Within PET-OMAD-S (machine-learned potential), tetragonal MgH2 is found to have a shear modulus (Hill average) of 30.36 GPa, a Young's modulus (Hill average) of 76.58 GPa, an elastic constant C11 of 70.96 GPa, an elastic constant C12 of 44.65 GPa, an elastic constant C13 of 33.29 GPa and an elastic constant C33 of 124.4 GPa.
CsCl-type MgHg was studied in PET-OMAD-S (machine-learned potential), where its shear modulus (Hill average) equals 15.02 GPa, its Young's modulus (Hill average) equals 41.13 GPa, its elastic constant C11 equals 63.44 GPa, its elastic constant C12 equals 46.83 GPa, its elastic constant C44 equals 22.33 GPa and its Poisson's ratio (Hill average) equals 0.369.
3R-CuGaO2 was studied in DFT (PBEsol), where its shear modulus (Hill average) equals 61.74 GPa, its Young's modulus (Hill average) equals 164.9 GPa, its elastic constant C11 equals 243.3 GPa, its elastic constant C12 equals 87.05 GPa and its elastic constant C13 equals 107.1 GPa.
fluorite CdF2 (Fm-3m) was studied in DFT-LDA, where its shear modulus (Hill average) equals 35.92 GPa, its Young's modulus (Hill average) equals 98.49 GPa, its elastic constant C11 equals 203.6 GPa, its elastic constant C12 equals 88.75 GPa and its elastic constant C44 equals 25.99 GPa. Experiment gives it a shear modulus of 33 GPa, a C11 of 184 GPa (fluorite, single crystal, 295 K), a C12 of 66.7 GPa and a C44 of 21.75 GPa.
Within PET-OMAD-S (machine-learned potential), rhombohedral nickel oxide (Ni3O2) (R-3m) is found to have a shear modulus (Hill average) of 20.23 GPa, a Young's modulus (Hill average) of 57.24 GPa, a Poisson's ratio (Hill average) of 0.415, a longitudinal speed of sound in a polycrystal of 4.672 km/s, a transverse speed of sound in a polycrystal of 1.782 km/s and an elastic Debye temperature of 271.9 K.
Within PET-OMAD-S (machine-learned potential), MgZnAl4O8 (F-43m) is found to have a shear modulus (Hill average) of 103.4 GPa, a Young's modulus (Hill average) of 262.6 GPa, a highest zone-centre vibration of the computed cell of 741.5 cm⁻¹, an energy of mixing from MgAl2O4 and ZnAl2O4 in the Fd-3m structure of -1.818 meV/atom, a Poisson's ratio (Hill average) of 0.270 and a longitudinal speed of sound in a polycrystal of 8.984 km/s.
TaRuCo2 (P4/mmm) was studied in PET-OMAD-S (machine-learned potential), where its shear modulus (Hill average) equals 133.1 GPa, its Young's modulus (Hill average) equals 339.7 GPa, its elastic constant C11 equals 372.3 GPa, its elastic constant C12 equals 233.2 GPa, its elastic constant C13 equals 172.9 GPa and its elastic constant C33 equals 376.9 GPa.
Within PET-OMAD-S (machine-learned potential), tetragonal TiTa2Ru3 intermetallic (P4/mmm) is found to have a shear modulus (Hill average) of 73.01 GPa, a Young's modulus (Hill average) of 198.9 GPa, an elastic constant C11 of 344.4 GPa, an elastic constant C12 of 148.8 GPa, an elastic constant C13 of 219.1 GPa and an elastic constant C33 of 300.8 GPa.
Within DFT (PBEsol), hexagonal Rb3Sb (P63/mmc) is found to have a shear modulus (Hill average) of 5.31 GPa, a Young's modulus (Hill average) of 13.74 GPa, an elastic constant C11 of 20.18 GPa, an elastic constant C12 of 10.41 GPa, an elastic constant C13 of 3.62 GPa and an elastic constant C33 of 24.71 GPa.
Hg2ZnSe3 (P3m1) was studied in DFT (PBEsol), where its shear modulus (Hill average) equals 16.99 GPa, its Young's modulus (Hill average) equals 46.16 GPa, its elastic constant C11 equals 78.46 GPa, its elastic constant C12 equals 40.63 GPa, its elastic constant C13 equals 39.39 GPa and its elastic constant C33 equals 94.80 GPa.
trigonal titanium niobium nitride (TiNbN2) (P-3m1) was studied in PET-MAD-S 1.6 (machine-learned potential), where its shear modulus (Hill average) equals 193.1 GPa, its Young's modulus (Hill average) equals 458.3 GPa, its elastic constant C11 equals 524.4 GPa, its elastic constant C12 equals 139.8 GPa, its elastic constant C13 equals 63.27 GPa and its elastic constant C33 equals 610.4 GPa.
tetragonal potassium cadmium antimonide (KCdSb) (P4/nmm) was studied in DFT (PBEsol), where its shear modulus (Hill average) equals 12.94 GPa, its Young's modulus (Hill average) equals 33.07 GPa, its elastic constant C11 equals 52.23 GPa, its elastic constant C12 equals 13.67 GPa, its elastic constant C13 equals 14.48 GPa and its elastic constant C33 equals 36.36 GPa.
B2 ScAg (Pm-3m) was studied in PET-OMAD-S (machine-learned potential), where its shear modulus (Hill average) equals 32.16 GPa, its Young's modulus (Hill average) equals 85.74 GPa, its elastic constant C11 equals 107.4 GPa, its elastic constant C12 equals 74.54 GPa, its elastic constant C44 equals 50.30 GPa and its Poisson's ratio (Hill average) equals 0.333.
Within PET-OMat-S (machine-learned potential), orthorhombic Ta2MoCN2 (Amm2) is found to have a shear modulus (Hill average) of 163.0 GPa, a Young's modulus (Hill average) of 414.9 GPa, a Poisson's ratio (Hill average) of 0.273, a longitudinal speed of sound in a polycrystal of 6.585 km/s, a transverse speed of sound in a polycrystal of 3.681 km/s and an elastic Debye temperature of 541.2 K.
Within DFT (PBEsol), wurtzite BP (P63mc) ((11-20) biaxial strain, ε = -2.4%) is found to have a shear modulus (Hill average) of 171.7 GPa, a Young's modulus (Hill average) of 399.9 GPa, an energy relative to the unstrained cell of 19.88 meV/atom, a mean in-plane stress, positive in tension of -11.89 GPa and a Poisson's ratio (Hill average) of 0.165. When unstrained BP (F-43m) is measured, the shear modulus is 136 GPa, the Young's modulus is 324 GPa and the Poisson's ratio is 0.19.
AlB3N4 (P-4m2) (-0.75% biaxial strain in the (100) plane) was studied in DFT (PBEsol), where its shear modulus (Hill average) equals 253.0 GPa, its Young's modulus (Hill average) equals 606.9 GPa, its energy relative to the unstrained cell equals 2.105 meV/atom, its mean in-plane stress, positive in tension equals -6.436 GPa and its Poisson's ratio (Hill average) equals 0.200.
Within DFT-LDA, Zn3CdO4 (Pm-3m) is found to have a shear modulus (Hill average) of 76.04 GPa, a Young's modulus (Hill average) of 201.9 GPa, a highest zone-centre vibration of the computed cell of 575.4 cm⁻¹, a Poisson's ratio (Hill average) of 0.328, a longitudinal speed of sound in a polycrystal of 6.286 km/s and a transverse speed of sound in a polycrystal of 3.182 km/s.
Within MACE-MPA-0 (machine-learned potential), trigonal zirconium niobium silicide (ZrNbSi) (P3m1) is found to have a shear modulus (Hill average) of 18.32 GPa, a Young's modulus (Hill average) of 51.80 GPa, an elastic constant C11 of 129.4 GPa, an elastic constant C12 of 68.14 GPa, an elastic constant C13 of 91.64 GPa and an elastic constant C33 of 156.5 GPa.
Within DFT (PBEsol), wurtzite ZnTe (P63mc) is found to have a shear modulus (Hill average) of 23.71 GPa, a Young's modulus (Hill average) of 61.49 GPa, an elastic constant C11 of 84.64 GPa, an elastic constant C12 of 37.68 GPa and an elastic constant C13 of 27.36 GPa. As measured, ZnTe (F-43m) has a shear modulus of 23.5 GPa and a Young's modulus of 61.1 GPa.
HgZnSSe (R3m) was studied in DFT (PBE), where its shear modulus (Hill average) equals 19.19 GPa, its Young's modulus (Hill average) equals 51.21 GPa, its elastic constant C11 equals 75.98 GPa, its elastic constant C12 equals 34.53 GPa, its elastic constant C13 equals 36.35 GPa and its elastic constant C33 equals 101.6 GPa.
tetragonal NbVMo intermetallic (I4mm) was studied in SevenNet-l3i5 (machine-learned potential), where its shear modulus (Hill average) equals 28.74 GPa, its Young's modulus (Hill average) equals 82.01 GPa, its elastic constant C11 equals 234.5 GPa, its elastic constant C12 equals 151.2 GPa, its elastic constant C13 equals 166.5 GPa and its elastic constant C33 equals 243.5 GPa. Experimentally, NbVMo (alloy, Im-3m) has a shear modulus of 61.1 GPa (Hill average of constants from in-situ neutron diffraction) and a Young's modulus of 167.9 GPa (Hill average of constants from in-situ neutron diffraction).
Within PET-OMAD-S (machine-learned potential), trigonal In3STe2 (P-3m1) is found to have a shear modulus (Hill average) of 17.13 GPa, a Young's modulus (Hill average) of 46.15 GPa, an elastic constant C11 of 73.37 GPa, an elastic constant C12 of 40.98 GPa, an elastic constant C13 of 39.84 GPa and an elastic constant C33 of 65.61 GPa.
Within DFT (PBEsol), cubic ZnSe ((001) biaxial strain, ε = -2%) is found to have a shear modulus (Hill average) of 28.43 GPa, a Young's modulus (Hill average) of 75.24 GPa, an energy relative to the unstrained cell of 5.113 meV/atom, a mean in-plane stress, positive in tension of -1.709 GPa and a Poisson's ratio (Hill average) of 0.323. As measured, unstrained ZnSe (F-43m) has a shear modulus of 28.9 GPa (polycrystal, ultrasonic pulse-echo overlap) and a Young's modulus of 71 GPa (polycrystal). As measured, unstrained ZnSe (sphalerite, F-43m) has a Poisson's ratio of 0.28 (CVD material).
Within PET-OMAD-S (machine-learned potential), In3AlAs4 (P-4m2) is found to have a shear modulus (Hill average) of 25.89 GPa, a Young's modulus (Hill average) of 67.13 GPa, an elastic constant C11 of 95.54 GPa, an elastic constant C12 of 24.74 GPa, an elastic constant C13 of 44.29 GPa and an elastic constant C33 of 76.78 GPa.